{"compound": "cubic ordered Cs₁.₇₅Na₁.₂₅Se", "space_group": "F4̄3m, no. 216", "method": "PBE", "formation energy from the elements [eV/atom]": -0.7}
{"compound": "Cs3Cu2Br2Cl3", "space_group": "R32", "method": "r2SCAN+rVV10", "formation energy from the elements [eV/atom]": -1.5}
{"compound": "monoclinic Cr₃Si₁₁O₁₆Se₉", "space_group": "C2/m, no. 12", "method": "r2SCAN+rVV10", "formation energy from the elements [eV/atom]": -2.1}
{"compound": "monoclinic Al₃HTe₄", "space_group": "C2, no. 5", "system": "no spin", "method": "HSE06", "formation energy from the elements [eV/atom]": -0.3}
{"compound": "triclinic dicalcium magnesium disilicate", "space_group": "P1̄, no. 2", "method": "HSE06", "formation energy from the elements [eV/atom]": -3.0, "observed": "Ca2MgSi2O7 (P-421m): formation enthalpy = -3875.2 kJ/mol (298 K)"}
{"compound": "rhombohedral Bi₂Cl₉", "space_group": "R3̄, no. 148", "method": "r2SCAN", "formation energy from the elements [eV/atom]": -0.7}
{"compound": "Ti3VN4", "space_group": "Pm-3m", "method": "r2SCAN", "formation energy from the elements [eV/atom]": -1.8}
{"compound": "SrO", "space_group": "R3m", "method": "r2SCAN", "formation energy from the elements [eV/atom]": -2.8, "observed": "SrO (Fm-3m): formation enthalpy = -592 kJ/mol (298 K, Kubaschewski thermochemical tables)"}
{"compound": "rhombohedral GaNbBr₆", "space_group": "R3̄, no. 148", "method": "r2SCAN+rVV10", "formation energy from the elements [eV/atom]": -0.9}
{"compound": "AlCrO3", "space_group": "R3c", "method": "r2SCAN+rVV10", "formation energy from the elements [eV/atom]": -2.9}
{"compound": "monoclinic Ni₂Rh₄Hg₇Pb₅", "space_group": "Cm, no. 8", "method": "r2SCAN+rVV10", "formation energy from the elements [eV/atom]": 0.0}
{"compound": "monoclinic Li₃(CN₂)(N₃)", "space_group": "Cm, no. 8", "method": "r2SCAN", "formation energy from the elements [eV/atom]": -0.5}